Computed values

crystal; symmetry; case; theory; remark; result; measured
CaH2; P42/mnm; -; PET-MAD-S 1.6 (machine-learned potential); -; atomic volume 15.7 Å^3/atom; CaH2 (Pnma): volume = 12.25 Å³/atom (150 K, diffraction)
trigonal ordered W0.5Mo0.5N; P-3m1; -; PET-OMat-S (machine-learned potential); without LO-TO splitting; highest phonon wavenumber at q = 0 (without LO–TO splitting) 565 cm-1; -
trigonal ordered Zn0.5Cd0.5Se0.5Te0.5; P3m1; (11-20)-plane biaxial strain: +1%; PBEsol; -; strain along the (11-20) plane normal -0.936 %; -
monoclinic ZrSnO4; P21; -; PBE; -; mean distance between the zirconium site and the 4 closest atoms 1.956 Å; -
chalcopyrite zinc germanium arsenide; -; uniaxial strain ∥ [001]: -3%; BLYP; -; lowest optical phonon frequency at Γ (imaginary shown as negative) 72.97 cm-1; -
trigonal In3Ga2AlAs6; P3m1; -; PET-OMat-S+D3(BJ) (machine-learned potential); -; K0 61 GPa; -
Y2CdZrO6; P21/c; -; PBEsol; -; electron band mass 0.50 mₑ; -
Fe8Co7Ni; P4/mmm; +0.5% biaxial strain in the (001) plane; WC; -; "electronic DOS in a window of about ±0.4 eV centered on the Fermi energy 0.809 states/eV per atom; spin polarisation near the Fermi level -59.08 %; maximum atom-resolved spin moment 2.844 Bohr magnetons"; -
InGe2SbS5; -; 2D slab; r2SCAN; -; enthalpy of formation -0.34 eV atom⁻¹; -
tetragonal LuIn2Ga; P4/mmm; uniaxial strain ∥ [100]: +1.6%; PBEsol; doubtful; E_strain 1.057 meV per atom; -
tetragonal NdSb (neodymium antimonide); I4/mmm; -; PBEsol; -; atomic volume 31.4 Å^3/atom; NdSb (Fm-3m): volume = 31.70 Å³/atom (diffraction)
monoclinic AlB2N2P; Cm; uniaxial strain ∥ [001]: -1.5%; GW (G0W0@PBE); -; calculated band-gap energy 1.76 eV; -
WMoTe4; P-6m2; +1.6% uniaxial strain along [1-100]; rev-vdW-DF2; without LO-TO splitting; highest phonon wavenumber at q = 0 (without LO–TO splitting) 281 cm-1; -
trigonal InGa2As2Sb; P3m1; -; r2SCAN; doubtful; electronic DOS in a window of about ±0.2 eV centered on the Fermi energy 0.011 states/eV per atom; -
trigonal LaYO3 (lanthanum yttrium oxide); P3m1; -; optB88-vdW; -; atomic volume 15.2 Å^3/atom; -
tetragonal CsNdO2; I41/amd; -; r2SCAN; doubtful: the run may have ended in a false, metastable or unconverged electronic or spin state; "density of states at the Fermi level 1.836 states/eV per atom; spin polarisation near the Fermi level 100 %; maximum atom-resolved spin moment 2.929 Bohr magnetons"; -